Computed values

- ZnHgBr$_{4}$, freestanding sheet: GGA-PBEsol computed E$_{g}$^dir 2.177 eV
- Zr$_{4}$Co$_{7}$Ge$_{6}$ (Im-3m): LDA (remark: doubtful: it includes the strain energy of another functional's geometry) formation energy -0.73 eV per atom
- Pt$_{3}$NiGe$_{2}$Si$_{2}$ (Pm), ε = +2.4% along [001], all other strain components zero: PET-OMat-S (machine-learned potential) E$_{strained}$ − E$_{unstrained}$ 5.240 meV atom⁻¹, axial stress under uniaxial loading (tensile positive) 4.269 GPa
- Ga$_{2}$Al (I4/mmm): PET-OMat-S (machine-learned potential) V/N 18.2 A^3/atom
- GePbCSn (P3m1): GGA-PBEsol V/N 21.7 A^3/atom
- Ta2WCo9 (R3m), +1.5% uniaxial strain along [11-20], other dimensions held: GGA-PBEsol near-Fermi-level density of states (DOS, window half-width ≈ 0.4 eV) 0.996 states/eV per atom, E$_{strained}$ − E$_{unstrained}$ 3.686 meV atom⁻¹, axial stress under uniaxial loading (tensile positive) 6.930 GPa
- Zn3O4 (Fd-3m), -1.2% biaxial strain in the (111) plane: GGA-PBEsol V/N 10.5 A^3/atom
- CoFe$_{2}$Ni (Cmmm): GGA-PBE near-Fermi-level density of states (DOS, window half-width ≈ 0.2 eV) 0.915 states/eV per atom, avg. Fermi velocity v$_{F}$ 2.914 10⁵ m/s, spin polarization ratio near the Fermi energy -59.52 %, maximum site-projected spin moment 2.611 Bohr magnetons, Drude plasma energy ħω_p averaged over directions 5.792 eV, ρ × λ (directional average) 7.728 10⁻¹⁶ Ω m²
- W6PtCo (Pm-3): PET-OMat-S (machine-learned potential) (remark: without LO-TO splitting) highest optical phonon frequency at Γ 253 cm-1
- InAl$_{3}$P$_{2}$As$_{2}$ (I2$_{1}$2$_{1}$2$_{1}$): LAK (remark: doubtful: it includes the strain energy of another functional's geometry) energy difference ΔE with respect to the Pmm2 ordered configuration -5.010 meV atom⁻¹
- thallium metaniobate (Pbcm): GGA-PBEsol V/N 17.7 A^3/atom
- Ge$_{2}$ZrSnO$_{6}$ (R3m): GGA-PBEsol lowest optical phonon frequency at Γ (imaginary shown as negative) 82.79 cm-1, average high-frequency dielectric constant 4.952, static refractive index n(0) averaged over directions 2.225, birefringence Δn (n$_{e}$ − n$_{o}$) -0.061
- AlGaB$_{2}$N$_{4}$ (Amm2), uniaxial strain ε = -1% along [001]: PW91 hole effective mass (harmonic mean over directions) 0.639 m₀
- Zn$_{2}$HgSeTe$_{2}$ (I-4m2): PBEsol+D3 hole effective mass (harmonic mean over directions) 0.091 m₀
- magnesia (F-43m): rigid-ion Morse (force field) compression modulus 121 GPa; vs lab value: MgO (phase not stated): bulk modulus 156 GPa (isothermal, Murnaghan fit to 94.1 GPa, diamond anvil compression)
- aluminium hydride (R-3c), uniaxial strain ε = -1% along [0001]: GGA-PBE V/N 8.5 A^3/atom; vs lab value: unstrained AlH3 (Pnnm): volume 9.52 Å³/atom (293 K, diffraction)